| compound | space group | case | functional | volume per atom [Å³/atom] | expt. |
|---|---|---|---|---|---|
| rock-salt TiC | Fm-3m | at 12 GPa | MEAM (force field) | 10 | TiC (Fm-3m) at ambient pressure: volume 10.13 Å³/atom (diffraction) |